Computed values

O4PtSn in #12
functional: LDA
calculated smallest valence-to-conduction band gap at the same k-point: 2.047 eV

La3LuO9Y2 in #156
functional: HSE
calculated widest band gap in the vicinity of the Fermi level: 5.249 eV
calculated occupied-unoccupied gap: 5.249 eV

AlGaN5Sc3 in #44
functional: SCAN+rVV10
reciprocal of the direction-averaged inverse hole effective mass: 0.435 mₑ

F6MnNi (11-20) in #148, thickness t = 4.9 Å
functional: r²SCAN+rVV10
IP: 8.35 eV

Ba3O9Y4 in #146, substitutional Au impurity at the Y site (site 2 of 4), sublattice concentration 1/8
functional: BEEF-vdW
remark: doubtful: the cell's symmetry or starting geometry may have kept it from a lower structure
calculated widest band gap in the vicinity of the Fermi level: 2.083 eV
calculated occupied-unoccupied gap: 0.517 eV
observed: undoped Ba3O9Y4 (R3): band gap = 5.59 eV (powder, diffuse reflectance)

CN2NbTi2 in #139
functional: GGA-PBEsol
atomic volume: 9.9 A^3/atom

Rb4SSe in P4/mmm, (101) surface, 13.5 Å film
functional: PET-OMat-S+D3(BJ) (machine-learned potential)
surface energy σ: 0.24 J m-2

ScNiGe in Pnma, (010) surface, 6.1 Å film
functional: SCAN+rVV10
work function: 4.34 eV

Pb4SSe4Sn (11-20) in #160, thickness t = 6.4 Å
functional: r²SCAN
electron affinity (EA): 3.85 eV

Cu8ScSi8U3 in #107
functional: GGA-PBEsol
net magnetic moment μ: 0.31 μ_B/atom

Br8Nb3, substitutional W impurity at the Nb site in a sheet, sublattice concentration 1/9
functional: HSE
remark: doubtful: the average over energy may be far from the value at the Fermi level itself, and can even change the other way
mean density of states in a window of roughly ±0.4 eV centred on E_F: 0.177 states/eV per atom

NaLiZnSe2 in C2/m, (001) surface, 7.9 Å film
functional: optB88-vdW
electron affinity (EA): 2.94 eV